1. NbNi6Si (Pm-3m), (111) surface, no spin: GGA-PBEsol surface energy 2.13 J/m^2
2. TiSi8N12 (Pm, #6), (10-1) surface: r²SCAN (remark: may be polar) surface energy 2.17 J/m^2
3. In4K (I4/mmm, #139), (213) surface: r²SCAN surface energy 0.51 J/m^2
4. Sn2GeO6 (P2_1/c, #14): the study of doping limits (r²SCAN+rVV10, against HSE06's band edges) p-type doping limit above the VBM 1.11 eV, n-type doping limit below the CBM -1.98 eV
5. SnCa2Se3 (C2/m, #12): r²SCAN electronic part of the relative permittivity at the r²SCAN level 7.30
6. NiScB3 (Cmcm, #63), (010) surface: RPBE H adsorption energy (RPBE) -0.63 eV
7. WY2PbO7 (Cmcm, #63): HSE calculated E_g^dir 1.83 eV
8. Ti2PbO5 (Pmmn, #59): r²SCANh calculated bandgap energy 3.59 eV
9. Ga2Be6Cd27S35 (P1, #1), (110) surface: r²SCAN surface energy 0.60 J/m^2
10. ZnRa2TeO6 (Fm-3m, #225): HSEsol formation energy from the elements -2.03 eV atom⁻¹
11. MgSe2 (Pnnm, #58): r²SCAN formation energy from the elements -0.95 eV atom⁻¹
12. Pt6Mn5Sb5 (I-4, #82), (312) surface: r²SCAN surface energy 0.97 J/m^2
13. LiSr4B3N6 (Im-3m): an estimate of Ce³⁺'s light (PBEsol ΔSCF and a learned potential's force constants, scaled to measurement) estimated E_em (Ce³⁺, 5d→4f) 2.53 eV
14. IrNi3Y3 (R-3, #148): r²SCAN volume 18.6 A^3/atom
15. CuAl2-type Mn2B: r²SCAN magnetization M 0.00 μB/atom
16. Heusler ZnNi2Ge: r²SCAN formation energy from the elements -0.21 eV atom⁻¹
17. In2Hg7Se8S2 (P-4, #81): r²SCAN+rVV10 formation energy from the elements -0.35 eV atom⁻¹
18. Ba(O2)2 (R-3m): r²SCAN+rVV10 maximum atomic magnetic moment μ_max 0.35 μB, μ_0M_s 0.33 T, magnitude of the spin polarization at the Fermi level 100 %, energy change from FM to the most stable non-FM ordering 5.9 meV per magnetic atom
19. Ti8O15 (C2/m, #12), (010) surface: r²SCAN surface energy 0.82 J/m^2
20. Zr3N4 (Pnma, #62): r²SCAN magnetization M 0.00 μB/atom
21. BiCuI4 (P4122): HSE calculated bandgap energy 2.25 eV
22. TaHf2Se6 (P-31m, #162): r²SCAN+rVV10 incompressibility 39 GPa
23. InMgI3 (Cmcm, #63): r²SCAN shear modulus μ 10 GPa, elastic modulus (E) 24 GPa
24. AlLi2BS4 (I-4, #82): HSE calculated bandgap energy 4.06 eV